DFT results

Compound	Space group	Theory	Result	experiment
KZn(CO3)F	P-6c2, #188	r2SCAN meta-GGA	highest vibration at Γ, without the longitudinal shift 1451 cm⁻¹; frequency of the strongest infrared line 1451 cm⁻¹; share of the strongest infrared line in the strength of all 74 %; strength of the strongest infrared line 2744 km/mol per formula unit; strength per volume of all the infrared lines 41.09 km/mol per Å³	-
Li2LaAl	Fm-3m, #225	r2SCAN meta-GGA	highest vibration at Γ, without the longitudinal shift 324 cm⁻¹; lowest optical vibration 154 cm⁻¹; frequency of La in step with its own copies 96 cm⁻¹	-
NaSn2As2	R-3m, #166	r2SCAN meta-GGA	highest vibration at Γ, without the longitudinal shift 211 cm⁻¹; lowest optical vibration 26 cm⁻¹; frequency of Na in step with its own copies 121 cm⁻¹	highest zone-centre phonon = 228 cm⁻¹ (rhombohedral layered Zintl phase, polarized Raman)
Tm2PdSi3	P6/mmm, #191	r2SCAN meta-GGA	highest vibration at Γ, without the longitudinal shift 492 cm⁻¹; lowest optical vibration 85 cm⁻¹; root-mean-square frequency of the vibrations 246 cm⁻¹	-
rubidium graphite	P6/mmm, #191	r2SCAN meta-GGA	highest vibration at Γ, without the longitudinal shift 1400 cm⁻¹; lowest optical vibration 52 cm⁻¹; root-mean-square frequency of the vibrations 928 cm⁻¹	RbC8 (Fddd): highest zone-centre phonon = 1490 cm⁻¹ (4 K, Raman)
TiTaH3	P4/nmm, #129	r2SCAN meta-GGA	highest vibration at Γ, without the longitudinal shift 1398 cm⁻¹; lowest optical vibration 124 cm⁻¹; frequency of H in step with its own copies 1239 cm⁻¹	-
YTiO3Cl	C2/m	r2SCAN meta-GGA	highest vibration at Γ, without the longitudinal shift 773 cm⁻¹; strongest Raman line between 120 and 400 cm⁻¹ 142 cm⁻¹; scattering efficiency of the strongest Raman line between 120 and 400 cm⁻¹ 759.7 10⁻⁹ per cm and steradian; scattering efficiency of all the Raman lines between 120 and 400 cm⁻¹, longitudinal ones aside 1589.1 10⁻⁹ per cm and steradian; share of the strongest Raman line between 120 and 400 cm⁻¹ in the spectrum's area 36 %	-
CaPbTi2O6	Amm2	r2SCAN meta-GGA	highest vibration at Γ, without the longitudinal shift 821 cm⁻¹; strongest Raman line between 120 and 400 cm⁻¹ 291 cm⁻¹; scattering efficiency of the strongest Raman line between 120 and 400 cm⁻¹ 296.4 10⁻⁹ per cm and steradian; scattering efficiency of all the Raman lines between 120 and 400 cm⁻¹, longitudinal ones aside 1375.0 10⁻⁹ per cm and steradian; share of the strongest Raman line between 120 and 400 cm⁻¹ in the spectrum's area 14 %	-